Simulation summary

DD-RSH-CAM run on orthorhombic tridymite (SiO2) (space group No. 20), -0.5% biaxial strain in the (001) plane finished: computed smallest direct gap = 11.03 eV [measured: unstrained SiO2 (P42/mnm): optical gap = 8.75 eV (single crystal, 290 K, optical absorption threshold)]
r2SCAN+SOC run on Ga1 In3 P3 Sb1 (space group No. 160) finished: computed smallest direct gap = 0.250 eV
r²SCAN run on Be1 S3 Zn2 (space group No. 44), at 3 GPa finished: computed smallest direct gap = 3.667 eV
DD-RSH-CAM run on Be2 Li1 Na1 Sb2 (space group No. 164), +2.4% uniaxial strain along [11-20] finished: computed smallest direct gap = 1.844 eV
HSE run on GeSn3O8 (space group Pmmm) finished: computed smallest direct gap = 2.650 eV
HSE run on Bi1 In1 Se2 (space group No. 160) finished: computed smallest direct gap = 0.852 eV
HISS run on ZnGeO3 (space group R32) finished: computed smallest direct gap = 4.934 eV
HSE run on Ge2 Se8 Si1 Sn1 (space group No. 81) finished: computed smallest direct gap = 2.692 eV, harmonic mean of the directional hole effective masses = 0.548 m_e
HSE12 run on SnGe2Te6 (space group C2/c) finished: computed smallest direct gap = 1.544 eV
DD-RSH-CAM run on BiInS3 (space group P21/m) finished: computed smallest direct gap = 2.442 eV [measured: BiInS3 (Pnma): band gap = 1.3 eV (film, 500 nm, optical absorption)]
HSE run on Ca2Ga4SO7 (space group R3m) finished: computed smallest direct gap = 3.406 eV
MN12-L run on Cs1 I1 O6 Pd1 (space group No. 149) finished: computed smallest direct gap = 2.850 eV
r²SCAN run on altaite (PbTe), +3.6% uniaxial strain along [111] finished: computed smallest direct gap = 1.021 eV [measured: unstrained PbTe (rocksalt, Fm-3m): smallest direct gap = 0.32 eV (300 K, direct)]
HSE run on Al1 As3 Ga3 P1 (space group No. 156), -2% biaxial strain in the (0001) plane finished: computed smallest direct gap = 1.894 eV, strain energy Es = 10.52 meV atom⁻¹, average in-plane stress (tensile positive) = -3.903 GPa
HSE run on B3 In2 N5 (space group No. 119) finished: computed smallest direct gap = 1.792 eV
CAM-B3LYP run on wurtzite BP finished: computed smallest direct gap = 6.666 eV [measured: BP (F-43m): smallest direct gap = 4.25 eV (film, photo- and electroreflectance)]
r2SCAN+D3(BJ) run on B1 Ba1 O3 (space group No. 1) finished: computed smallest direct gap = 4.583 eV
HSE run on rutile HfO2 (space group No. 136), -1% biaxial strain in the (001) plane finished: computed smallest direct gap = 5.699 eV [measured: unstrained HfO2 (phase not stated): smallest direct gap = 5.9 eV]
DD-r2SCANH run on Li1 S2 Y1 (space group No. 166) finished: computed smallest direct gap = 4.461 eV
LDA run on As2 Ga4 P1 Sb1 (space group No. 121), on the lattice of Al4PAs2Sb finished: computed smallest direct gap = 0.279 eV
GGA-PBEsol run on Co1 Nb1 Si1 (space group No. 216), +1.5% uniaxial strain along [111] finished: computed smallest direct gap = 1.061 eV
DD-PBE0 run on F2 H5 N1 (space group No. 44) finished: computed smallest direct gap = 13.13 eV
HSE run on N4 Ti3 (space group No. 62) finished: computed smallest direct gap = 1.028 eV
HSE run on Hf1 O4 Sn1 (space group No. 14) finished: computed smallest direct gap = 4.383 eV
HSE run on Au1 Li1 P2 (space group No. 12) finished: computed smallest direct gap = 2.097 eV
PBEsol+U run on dolomite-type BaB2SnO6 finished: computed smallest direct gap = 3.963 eV
GW (G0W0@r2SCAN) run on As1 Br1 Cl2 (space group No. 1) finished: computed smallest direct gap = 4.122 eV
r2SCAN+D3(BJ) run on O4 Rh1 Sc1 Zn1 (space group No. 74), +1.5% biaxial strain in the (100) plane finished: computed smallest direct gap = 1.090 eV
HISS run on As2 Ba1 Bi1 (space group No. 12) finished: computed smallest direct gap = 1.280 eV, harmonic mean of the directional hole effective masses = 0.755 m_e
evGW@r2SCAN run on Cl1 H1 In1 (space group No. 139), at 4 GPa finished: computed smallest direct gap = 4.332 eV
r2SCAN+D3(BJ) run on InAl3N4 (space group Amm2), +3% biaxial strain in the (001) plane finished: computed smallest direct gap = 2.428 eV
DD-r2SCANH run on Hf3GeO8 (space group C2/m) finished: computed smallest direct gap = 5.000 eV